First-principles data

Measurements on MoF5 (C2/m) find a density of 3.5 g/cm³ (monoclinic, 298 K).
Task: estimate the r²SCAN+U result for molybdenum pentafluoride (MoF5) (space group #12).
Answer: D_calc 3.62 g/cm³ and E_compound − E_competing phases -5 meV per atom

Task: estimate the PBE result for the copper zirconium selenide CuZr4Se8 (space group #216).
Answer: average volume per atom 24.9 Å³ per atom

Q: What does r2SCAN give for the barium thorium fluoride Ba2ThF8 (space group #139)?
A: The formation enthalpy is -4.29 eV/atom.

Task: estimate the r2SCAN result for the Ti-Nb-Sn compound Ti2Nb2Sn (space group #166).
Answer: formation enthalpy -0.17 eV/atom

As measured, VP0.5O2.5 (alloy, C2/c) has a saturation moment per atom of 0.0775 μB (2 K, magnetisation).
Task: estimate the r²SCAN+rVV10 result for β-V2O5P (space group #141).
Answer: net spin moment 0.62 μB per atom

Task: estimate the PBE result for the hafnium niobium nitride Hf2NbN2 (space group #139).
Answer: D_calc 11.80 g/cm³, E_compound − E_competing phases 49 meV per atom, cohesive energy (E_coh) 7.35 eV/atom and DOS(EF) 0.47 per eV per atom

Task: estimate the PBE result for the Ni-Nb-Al compound Ni2NbAl (space group #225).
Answer: net spin moment 0.00 μB per atom

Q: What does PBE give for the magnesium hafnium zirconium oxide Mg2Hf2Zr3O12 (space group #1)?
A: The D_calc is 6.48 g/cm³, the E_compound − E_competing phases is 27 meV per atom and the cohesive energy (E_coh) is 7.04 eV/atom.